Simulation summary

| Formula | Symmetry | Case | experimental value | Method | Average volume per atom [Å3/atom] |
|---|---|---|---|---|---|
| Bi1 Rh1 Se1 | P2₁3 | +2% biaxial strain in the (111) plane | - | r2SCAN | 21.8 |
| carbon disulfide | Cmce | -1.6% biaxial strain in the (001) plane | - | HSE06+D3 | 29.4 |
| magnesium sulfide | P3m1 | - | MgS (Fm-3m): volume = 17.61 Å³/atom (diffraction) | r2SCAN+D4 | 22.5 |
| Fe3 Pt1 | Immm | - | Fe3 Pt1 (Pm-3m): volume = 12.97 Å³/atom (diffraction) | PBEsol | 12.4 |